At the PBE+U level, monoclinic CaMnGeO5 (C2/c, #15) shows a formation energy of -2.40 eV per atom.

According to r2SCAN, cubic Ba2ZrSnO6 (Fm-3m, #225) has a formation energy of -3.06 eV per atom.

According to r2SCAN, tetragonal InLiO (P4/mmm, #123) has a density of states within about 0.4 eV of the Fermi level of 0.130 states/eV per atom.

At the LAK level, rock-salt CsCl (Fm-3m) (at 3 GPa) (remark: without LO-TO splitting) shows a highest zone-center phonon of 148 cm⁻¹. As measured, CsCl (Pm-3m) has a highest zone-centre phonon of 101 cm⁻¹ (film, far-infrared transmission).

At the optB88-vdW level, orthorhombic Mg5ZnO6 (Cmmm, #65) shows a volume of 9.8 Å³ per atom.

At the r2SCAN level, hexagonal ordered VSe0.5S0.5 (P-6m2, #187) shows a density of states within about 0.2 eV of the Fermi level of 0.820 states/eV per atom and a mean Fermi velocity of 3.171 10⁵ m/s.

According to SevenNet-0+D3(BJ) (machine-learned potential), stannite-type Cu2HgGeS4 (biaxial ε∥ = +1.5%, (001) plane) has a lowest optical phonon at the zone centre (negative if imaginary) of 41.60 cm⁻¹.

At the PBE level, monoclinic ordered Ga0.875Al0.125N (Cm, #8) shows a hole mass (harmonic mean over directions) of 0.436 m_e.